| compound | space group | case | method | incompressibility [GPa] | experiment |
|---|---|---|---|---|---|
| AlPtCo5Mo | Amm2, No. 38 | - | EAM (force field) | 168 | - |
| AlAsSSe3 | P1, No. 1 | - | MACE-MPA-0+D3(BJ) (machine-learned potential) | 23 | - |
| AlAg2F5 | Immm, No. 71 | - | PET-MAD-S 1.6 (machine-learned potential) | 74 | - |
| Mg2SnSe4 | I-42m | - | r2SCAN | 27 | - |
| Sc2CrAu9 | P4/mmm | - | PET-OMat-S (machine-learned potential) | 124 | - |
| NiCd6 | R-3, No. 148 | - | SevenNet-l3i5 (machine-learned potential) | 57 | - |
| CdZnRu2Sc8 | I4/mmm, No. 139 | - | PET-OMat-S (machine-learned potential) | 69 | - |
| Mg3HgAu2 | P4/mmm | - | PBEsol | 76 | - |
| Al2Au2Li2Sr | R-3m, No. 166 | at the lattice parameters of SrMg2Au2Al2 | r2SCAN | 33 | - |
| L12 Pd3Sn | Pm-3m | - | BEEF-vdW | 133 | - |
| Ni2Co | Cmcm, No. 63 | - | MACE-MPA-0 (machine-learned potential) | 221 | - |
| Mg2SrP2O8 | P-3, No. 147 | - | MACE-MPA-0 (machine-learned potential) | 71 | - |
| Ge6Si5C3 | Cm, No. 8 | - | PET-OMAD-S (machine-learned potential) | 108 | - |
| Ba2AgLiTe2F2 | P-4m2, No. 115 | at the lattice parameters of LiAgPb2Te2F2 | PBEsol | 71 | - |
| Ga5InPSb5 | P3m1, No. 156 | - | PET-OMat-S (machine-learned potential) | 44 | - |
| TiNb2GeC4 | P3m1, No. 156 | - | PBEsol | 181 | - |
| Ga6As5Sb | P3m1, No. 156 | - | GFN1-xTB (tight binding) | 56 | - |
| InAuPdZr | F-43m, No. 216 | - | r2SCAN | 146 | - |
| Sc6MoO12 | R-3 | - | PBEsol | 175 | - |
| PdNa2I6 | R-3, No. 148 | - | r²SCAN+D3(BJ) | 16 | - |
| hexagonal La2O3 | - | - | r2SCAN | 122 | bulk modulus 102 GPa (powder, high-pressure X-ray diffraction) |
| Pt5La2Si2 | P4/mmm, No. 123 | at the lattice parameters of Y2Pt5Si2 | r2SCAN | 209 | - |
| Mg2Cd3Se3TeS | Cm, No. 8 | - | PET-OMat-S (machine-learned potential) | 43 | - |
| Ag2AlBO4 | I-4 | - | SevenNet-l3i5 (machine-learned potential) | 147 | - |